{"formula": "YPd4Au3", "sg": "Pmma", "case": "Cd substituting for Pd (site 1 of 2), 1 in 16", "xc": "MACE-MPA-0 (machine-learned potential)", "ΔE_sub [eV]": 0.1}
{"formula": "HfTiSi2O8", "sg": "No. 8", "case": "neutral V_O (site 2 of 8), 36-atom cell", "xc": "DFT-r2SCAN", "total spin moment ms of the cell [μ_B]": 0.000}
{"formula": "(110)-oriented K2LiInAs2 surface", "sg": "No. 64", "case": "14.8 Å film", "xc": "DFT-HSE06", "ionization potential [eV]": 3.9}
{"formula": "ScPdCu4", "sg": "No. 216", "xc": "DFT-PBEsol", "atomic volume [A^3/atom]": 13}
{"formula": "RbHI2", "sg": "No. 140", "xc": "MACE-MPA-0 (machine-learned potential)", "c44 [GPa]": 3.89, "highest Γ-point phonon frequency of the simulation cell [cm⁻¹]": 853.1, "polycrystalline Poisson's ratio ν (Hill average)": 0.266, "longitudinal sound velocity vl (polycrystalline) [km/s]": 2.163, "transverse wave speed cT in a polycrystalline solid [km/s]": 1.221, "elastic Debye temperature θD [K]": 118.7}
{"formula": "LaRhGa", "sg": "P4/nmm", "case": "(100) surface, 6.4 Å film", "xc": "r²SCAN+D3(BJ)+SOC", "specific surface energy [J/m2]": 1.3}
{"formula": "(10-10)-oriented Ta2Mn3Si surface", "sg": "No. 194", "case": "12.5 Å film", "xc": "HISS", "calculated band gap Eg [eV]": 0.0}
{"formula": "LaY5Sb6", "sg": "No. 12", "xc": "PET-MAD-S 1.6 (machine-learned potential)", "lowest optical phonon frequency at Γ (imaginary shown as negative) [cm⁻¹]": 57.28}
{"formula": "Ni2AgTe3", "sg": "No. 164", "case": "S_Te, 1 in 18", "xc": "DFT-HSE06", "density of states N(E) averaged over approximately EF ± 0.4 eV [states/eV per atom]": 0.176}
{"formula": "V2WMoSi8", "sg": "P2/m", "case": "Ga substituting for Si (next to 1 Mo, 5 Si, 2 V and 2 W), 1 in 16", "xc": "DFT-PBEsol", "density of states N(E) averaged over approximately EF ± 0.4 eV [states/eV per atom]": 0.359}
{"formula": "monoclinic Sr2SiO4", "xc": "DFT-PBEsol", "E_form [eV atom⁻¹]": -3.1, "lab value": "formation enthalpy -2329 kJ/mol, or -3.448 eV/atom (monoclinic)"}
{"formula": "Ti5Co2", "sg": "P-1", "case": "Ta substituting for Ti (12-fold site), 1 in 20", "xc": "DFT-r2SCAN", "lattice constant a [angstrom]": 5.567, "b-axis lattice constant [angstrom]": 5.649, "c-axis length [angstrom]": 7.396, "⟨d⟩ from the doped site to its 12 NNs [angstrom]": 2.761, "ΔV_atom/V_atom [%]": 0.791}
{"formula": "GeAs2Te4", "sg": "R-3m", "case": "Rh substituting for Te (3-fold site), 1 in 16", "xc": "PET-OMat-S (machine-learned potential)", "remark": "doubtful: it includes the strain energy of another functional's geometry", "ΔE_sub [eV]": 0.1}
{"formula": "TiCr3CuTe8", "sg": "No. 160", "xc": "DFT-PBEsol", "density of states N(E) averaged over approximately EF ± 0.4 eV [states/eV per atom]": 0.426, "near-EF spin polarization [%]": 33.96, "largest single-site spin moment (m_max) [μ_B]": 2.791, "ΔH_mix relative to Ti4CuTe8 (F-43m) and Cr4CuTe8 (F-43m) [meV atom⁻¹]": 1.206}
{"formula": "TiAl2", "sg": "I41/amd", "case": "(001) surface, 6.0 Å film", "xc": "DFT-r2SCAN", "specific surface energy [J/m2]": 1.7}
{"formula": "CrCoNiPt", "sg": "No. 47", "xc": "DFT-r2SCAN", "calculated band gap Eg [eV]": 0.0}
{"formula": "NaCaVO4", "sg": "No. 63", "xc": "DFT-HSE06", "calculated widest band gap in the vicinity of the Fermi level [eV]": 5.451, "calculated gap between the highest occupied and lowest unoccupied levels [eV]": 5.451}
{"formula": "MgZrPt2", "sg": "No. 63", "xc": "DFT-r2SCAN", "lattice constant a [angstrom]": 4.362, "b-axis lattice constant [angstrom]": 7.552, "c-axis length [angstrom]": 8.666, "crystal density [g/cc]": 11.77, "average nearest-neighbor distance [angstrom]": 2.696, "Pt–neighbour distance averaged over the 11 closest atoms [angstrom]": 2.832}
{"formula": "Ti3AgAl4", "sg": "No. 10", "case": "neutral V_Ag, 32-atom cell", "xc": "DFT-r2SCAN", "mean radial shift ⟨Δr⟩ of the defect's first neighbours (negative if inward) [angstrom]": -0.039, "largest atomic shift in the host crystal [angstrom]": 0.131}
{"formula": "(001)-oriented CaPtGe surface", "sg": "No. 14", "case": "7.0 Å film", "xc": "DFT-HSE06", "vacuum work function [eV]": 3.8}
{"formula": "Ta3NbV2C6", "sg": "P4mm", "case": "neutral V vacancy (site 2 of 2), 48-atom cell, from the pure elements", "xc": "r²SCAN+SOC", "E_form [eV]": 4.1}
{"formula": "α-K2ZnBr4", "case": "neutral V_Zn, 28-atom cell, from the pure elements", "xc": "DFT-PBEsol", "E_form [eV]": 4.1}
{"formula": "(110)-oriented LaY3Ag2 surface", "sg": "No. 123", "case": "10.1 Å film", "xc": "MACE-MPA-0 (machine-learned potential)", "specific surface energy [J/m2]": 0.8}
{"formula": "CuFeI4", "sg": "No. 5", "case": "Cd_Fe, 1 in 6", "xc": "r²SCAN+rVV10", "total spin moment ms of the cell [μ_B]": 4.063, "largest single-site spin moment (m_max) [μ_B]": 3.714}
{"formula": "SrLa2ZrO6", "sg": "No. 146", "case": "neutral V_La (site 1 of 2), 70-atom cell", "xc": "DFT-PBEsol", "total spin moment ms of the cell [μ_B]": 3, "largest single-site spin moment (m_max) [μ_B]": 0.487}
{"formula": "RhCu5", "sg": "No. 155", "xc": "DFT-HSE06", "calculated band gap Eg [eV]": 0.0}
{"formula": "SrCu12", "sg": "C2/m", "xc": "DFT-PBEsol", "lattice constant a [angstrom]": 9.713, "b-axis lattice constant [angstrom]": 8.448, "c-axis length [angstrom]": 4.796}
{"formula": "ScZr4N5", "sg": "I4/m", "xc": "PET-MAD-S 1.6 (machine-learned potential)", "incompressibility [GPa]": 217}
{"formula": "Pb6SeTe5", "sg": "No. 47", "case": "neutral V_Te (site 3 of 3), 24-atom cell, from the pure elements", "xc": "PET-MAD-S 1.6 (machine-learned potential)", "E_form [eV]": 2.2}
{"formula": "(010)-oriented AgInTiS3 surface", "sg": "No. 63", "case": "15.1 Å film", "xc": "DFT-PBEsol", "remark": "doubtful: the k-mesh, or the interpolation on it, may be too coarse", "specific surface energy [J/m2]": 0.5}
{"formula": "Nb3W5", "sg": "No. 229", "case": "neutral V_W (next to 8 W), 32-atom cell", "xc": "DFT-HSE06", "density of states N(E) averaged over approximately EF ± 0.4 eV [states/eV per atom]": 0.570}
{"formula": "β-Ta2N", "xc": "DFT-r2SCAN", "lattice constant a [angstrom]": 5.289, "c-axis length [angstrom]": 4.934, "crystal density [g/cc]": 15.67, "average nearest-neighbor distance [angstrom]": 2.147, "shortest interatomic distance [angstrom]": 2.143, "lab value": "a = 5.285, c = 4.919 Å; Ta2N (hexagonal): density 15.8 g/cm³"}